Simulation summary

trigonal W3Cr3C2N4 (P3m1, no. 156) by MS-B86bl → E_f 0.1 eV atom⁻¹
trigonal K2RuF6 (P-3m1, no. 164) by DFT (LDA) → DOS near E_F (about ±0.2 eV) 0.817 states/eV per atom, DOS spin polarization near E_F -100 %, max. atomic spin moment m_s 1.354 μ_B
FeNiCu2 (I-4m2) by DFT-HSE06 → DOS near E_F (about ±0.2 eV) 0.162 states/eV per atom, DOS spin polarization near E_F 35.94 %, max. atomic spin moment m_s 3.484 μ_B
monoclinic Sr2BiNbO6 (C2/m, no. 12) by MACE-MPA-0 (machine-learned potential) → frequency of the lowest Γ-point optical mode (negative values denote imaginary frequencies) -51.13 cm^-1
tetragonal Zr4Pd5In (P4/mmm, no. 123) by DFT-r2SCAN → E_f -0.6 eV atom⁻¹
monoclinic Y5Rh2O12 (C2/m, no. 12), at a pressure of 16 GPa by r2SCAN+rVV10 → net magnetic moment μ 0.2 μB per atom
Ba3Sr3Pb2SbGe3 (C2), -1% biaxial strain in the (010) plane by HSE12s → DOS near E_F (about ±0.4 eV) 0.446 states/eV per atom
LaAsO4 (I41/amd), -2% biaxial strain in the (001) plane by MACE-MPA-0+D3(BJ) (machine-learned potential) → volume per atom 15 Å^3/atom
ZrW2NbC4 (C2/m), +2.4% biaxial strain in the (001) plane by mBEEF → DOS near E_F (about ±0.2 eV) 0.284 states/eV per atom
monoclinic ZnTa2O6 (C2, no. 5), under biaxial strain of -1.2% in the (001) plane by DFT-r2SCAN → computed minimum vertical band gap 4.574 eV; vs observed: unstrained ZnTa2O6 (Pbcn): band gap = 4.36 eV
trigonal PtRuCu2Al6 (P3m1, no. 156) by GAM → E_f -0.1 eV atom⁻¹
orthorhombic PtCoNi2Al4 (Amm2, no. 38) by DFT-PBEsol → net magnetic moment μ 0.1 μB per atom
tetragonal HfSnO4 (P-4m2, no. 115), at a pressure of 3 GPa by DFT-PBEsol → hole effective mass m_h* harmonically averaged over directions 1.573 m_0
trigonal Pb3P2Se6 (P-3, no. 147), +2% strain along the [1-100] axis, no transverse cell relaxation by DFT-HSE06 → avg. NN distance r_NN 2.495 angstrom, shortest bond length from P to its first coordination sphere 2.266 angstrom, maximum first-shell P–neighbour separation r_max 2.270 angstrom
WTi2Mo2C5 (R3m), -3.6% biaxial strain in the (0001) plane by DFT-r2SCAN → ε_⊥ (normal to the (0001) plane) 3.058 %
orthorhombic TiRu4Al3 (Cmcm, no. 63) by DFT-r2SCAN → total-energy difference E − E(ordered I4/mmm) 2.755 meV atom⁻¹
tetragonal Pd5PbP (P4/mmm, no. 123) by DFT-PBEsol → E_f -0.4 eV atom⁻¹
orthorhombic Ca4GaTaO8 (Cmmm, no. 65) by MACE-MPA-0 (machine-learned potential) (remark: without LO-TO splitting) → top zone-centre optical mode 867 cm^-1
orthorhombic Pd3InSn3Bi (Pmm2, no. 25), at a pressure of 4.5 GPa by SCAN+rVV10 → DOS near E_F (about ±0.2 eV) 0.364 states/eV per atom
C10H6Br2AgI4N2 (P-1) by r2SCAN+D3(BJ) → volume per atom 18 Å^3/atom
Cd3Be2Te5 (R3m) by DFT-r2SCAN → hole effective mass m_h* harmonically averaged over directions 0.297 m_0
tetragonal Fe2Ni9Ge (P4/mmm, no. 123) by DFT (LDA) → net magnetic moment μ 0.8 μB per atom
tetragonal Hg2GeSiP4 (I-4, no. 82) by DFT-r2SCAN → computed minimum vertical band gap 1.001 eV
cubic TaB (Fm-3m, no. 225), lattice parameters set to TaC values by DFT-HSE06 → bulk elastic modulus 372 GPa; vs observed: unstrained TaB (Cmcm): bulk modulus = 302 GPa (compression measurement)